Computed values

We ran PBEsol on Li14P2N6O3 (P-3) (+2.4% biaxial strain in the (0001) plane) (remark: doubtful) and found that its hole mass (harmonic mean over directions) is 2.599 m_e.
When ordered PbS$_{0.5}$Se$_{0.5}$ (P4mm) is calculated with r2SCAN+rVV10, the hole mass (harmonic mean over directions) is 0.133 m_e.
We ran r2SCAN on BaSiAs$_{2}$O$_{8}$ (C2/m) (remark: doubtful) and found that its hole mass (harmonic mean over directions) is 2.277 m_e.
When PbGeS2O8 (R-3m) is calculated with PBEsol, the hole mass (harmonic mean over directions) is 1.683 m_e.
We ran WC on TlCs$_{2}$PO$_{4}$ (Imm2) (remark: doubtful) and found that its hole mass (harmonic mean over directions) is 2.265 m_e.
When Al5H9 (I4mm) is calculated with r2SCAN+D3(BJ), the hole mass (harmonic mean over directions) is 1.113 m_e and the median energy of the optical transitions is 5.157 eV.
We ran LDA on Cs2BaPb2Te4 (C2/m) (+2.4% shear strain between [001] and [010]) (remark: doubtful) and found that its hole mass (harmonic mean over directions) is 0.910 m_e.
We ran SG4 on MgY2SnO6 (P-6m2) and found that its hole mass (harmonic mean over directions) is 1.450 m_e.
We ran GLLB-SC on SnPb$_{5}$S$_{3}$Te$_{3}$ (P3m1) (+2.4% strain along the [0001] axis, no transverse cell relaxation) and found that its hole mass (harmonic mean over directions) is 0.532 m_e.
We ran PBEsol+SOC on ScKSSe (R3m) and found that its hole mass (harmonic mean over directions) is 0.406 m_e.
Measurements on CuGaTe2 (I-42d) find a hole mass of 0.65 m_e (powder, doped, 300 K, density-of-states mass from measured Seebeck and Hall data). When chalcopyrite copper gallium ditelluride (I$\bar{4}$2d) is calculated with PBEsol, the hole mass (harmonic mean over directions) is 0.113 m_e.
When C2F6Se (P21/m) (at 3 GPa) is calculated with r2SCAN+D3(BJ) (remark: doubtful), the hole mass (harmonic mean over directions) is 6.118 m_e.
When ordered KAl$_{0.5}$Ga$_{0.5}$S$_{2}$ (C2) is calculated with LDA, the hole mass (harmonic mean over directions) is 1.559 m_e.
When C$_{16}$F$_{8}$I$_{2}$ (P2$_{1}$/c) (pressure: 2 GPa) is calculated with rVV10 (remark: doubtful), the hole mass (harmonic mean over directions) is 2.320 m_e.
When SnSr$_{2}$Te$_{3}$ (P$\bar{3}$m1) is calculated with SCAN, the hole mass (harmonic mean over directions) is 0.501 m_e.
We ran LDA on CBr$_{4}$ (tetrabromomethane) (I$\bar{4}$2m) (pressure: 3 GPa) and found that its hole mass (harmonic mean over directions) is 0.844 m_e.
We ran r2SCAN+D3(BJ) on C$_{28}$H$_{22}$O$_{2}$S$_{4}$ (P2$_{1}$/c) (pressure: 1 GPa) and found that its hole mass (harmonic mean over directions) is 1.330 m_e.
When ordered PbS$_{0.25}$Se$_{0.5}$Te$_{0.25}$ (C2/m) (+0.75% biaxial strain parallel to (001)) is calculated with rev-vdW-DF2 (remark: doubtful), the hole mass (harmonic mean over directions) is 0.124 m_e.
When Na$_{2}$CsSb (R3m) is calculated with r2SCAN, the hole mass (harmonic mean over directions) is 0.564 m_e.
When InScS$_{2}$ (P6$_{3}$/mmc) (+1% biaxial (10$\bar{1}$0) strain at constant perpendicular cell length) is calculated with r2SCAN+rVV10+SOC, the hole mass (harmonic mean over directions) is 0.298 m_e, the energy relative to the unstrained cell is 1.840 meV/atom and the mean in-plane stress, positive in tension is 1.301 GPa.
When BiInSe$_{2}$ (R3m) (uniaxially strained by +0.5% along [1$\bar{1}$00]) is calculated with rVV10, the hole mass (harmonic mean over directions) is 0.130 m_e, the energy relative to the unstrained cell is 0.095 meV/atom and the uniaxial stress, positive in tension is 0.186 GPa.
When SnGe$_{6}$Se$_{3}$Te$_{4}$ (R3m) (+1.5% biaxial strain parallel to (0001)) is calculated with rev-vdW-DF2 (remark: doubtful: two programs disagree under rev-vdW-DF2), the hole mass (harmonic mean over directions) is 0.787 m_e.
We ran r2SCAN on Sc$_{2}$MgSiO$_{6}$ (R$\bar{3}$) (remark: doubtful) and found that its hole mass (harmonic mean over directions) is 1.113 m_e.
When C$_{10}$H$_{10}$Fe (P2$_{1}$/c) (pressure: 1 GPa) is calculated with rVV10 (remark: doubtful), the hole mass (harmonic mean over directions) is 9.319 m_e.